DFT results

Compound & Symmetry & Method & Remark & Volume per atom [Å3/atom] & observed \\
\hline
palladium thiophosphate (Pd$_{3}$P$_{2}$S$_{8}$) & P$\bar{3}$m1 & r2SCAN-L & - & 24.3 & volume 22.54 Å³/atom (diffraction) \\
InKSe$_{2}$ & C2/c & vdW-DF2 & it relaxed far from the starting structure & 34.8 & volume 31.17 Å³/atom (diffraction) \\